DFT results

Cd₃HgS₃Se in Pm, #6, under uniaxial strain of +1.5% in the [001] direction; SevenNet-l3i5 (machine-learned potential); cell volume per atom 27 Å^3/atom
Ru₂Co₂CuAl₃ in P2/m, #10, ε_biax = +3% in the (001) plane, all other strains zero; PBE; mean NN distance 2.563 Å; minimum distance from Co to its nearest neighbors 2.547 Å; largest Co–ligand distance in the first coordination shell 2.594 Å
Na₃CrP₂O₈ in C2/c, #15; PBE+U; cell volume per atom 12 Å^3/atom
perovskite-type YRh₃B in Pm3̄m, #221; PBEsol; cell volume per atom 14 Å^3/atom [expt.: volume 14.44 Å³/atom (diffraction)]
Sn2BrI3 in P3m1; BLYP+D3; min. optical phonon freq. at Γ (imag. as negative) 22.01 cm-1
ZnGeO2 in P4mm, at 1 GPa; rev-vdW-DF2 (remark: doubtful); hole effective mass (harmonic mean over directions) 0.869 m0
trigonal LaSc₃B₄O₁₂, under uniaxial strain of -1% in the [11̄00] direction; PBEsol (remark: doubtful); CBM effective mass 7.68 m0
TaNbSi₂C₄ in P3m1, #156, P3m1 ordering, 20% unlike pairs; PET-OMat-S (machine-learned potential); cell volume per atom 12 Å^3/atom
CsCl-type RuSi in Pm-3m; PBE; ν (Hill average) 0.316; longitudinal sound velocity vl (polycrystalline) 6.849 km/s; transverse elastic wave velocity in the polycrystal 3.549 km/s; elastic-constant Debye temperature TD 507.5 K
TaZn₂ in Cmmm, #65, under uniaxial strain of -0.8% in the [001] direction; PW91; DOS near EF (about ±0.2 eV) 0.290 states/eV per atom
InGaAlP₃ in Imm2, #44; PBEsol (remark: doubtful); CBM effective mass 0.17 m0
PbSi5N8 in F-43m; PBEsol; static k value 15
MoPdGe in P6̄2m, #189, (101̄0) plane strained biaxially by +3%; RPBE; DOS near EF (about ±0.2 eV) 0.848 states/eV per atom
Nb₂CN in P4/mmm, #123; LAK; cell volume per atom 11 Å^3/atom
PtCu in C2/m, #12, R3̄m ordering; PET-OMat-S (machine-learned potential); cell volume per atom 14 Å^3/atom
Cd₆S₃Se₂Te in P31m, #157; LDA; cell volume per atom 27 Å^3/atom
tin(IV) nitride in I4̄3d, #220; PBEsol; crystal density 6.680 g/cm^3; mean NN distance 2.058 Å; cell parameter a 7.428 Å; mean bond length between the Sn site and its 4 nearest neighbours 2.058 Å [expt.: Sn3N4 (γ, spinel, Fd-3m): density 7.42 g/cm³]
diamond (carbon); PET-MAD-S 1.6 (machine-learned potential); cell volume per atom 6 Å^3/atom [expt.: volume 5.67 Å³/atom (323 K, diffraction)]
Cd₂Zn₆S₇Se in P3m1, #156; Stillinger-Weber (force field); isotropic shear modulus μ (Hill approximation) 32.86 GPa; E_VRH 86.97 GPa; elastic stiffness coefficient c11 132.0 GPa; elastic stiffness coefficient c12 57.78 GPa; elastic stiffness coefficient c13 56.76 GPa; elastic stiffness coefficient c33 131.9 GPa
CdSnS₂ in P6̄m2, #187; LDA; calculated VBM–CBM gap 0.2 eV
Al5P2As3 in I-4m2, -2% uniaxial strain along [100]; GFN1-xTB (tight binding); strain energy 2.526 meV atom⁻¹; uniaxial normal stress (compression negative) -1.907 GPa
WMo₃O₈ in P6̄m2, #187; rev-vdW-DF2; hole effective mass (harmonic mean over directions) 0.564 m0
InAl₂ in I4/mmm, #139, pressure: 8 GPa; PBEsol; volume change -9.687 %
TaNb₂N₃ in P2₁/m, #11, under uniaxial strain of +1% in the [001] direction; r2SCAN; largest N–ligand distance in the first coordination shell 2.301 Å; average strain perpendicular to the loading direction -0.411 %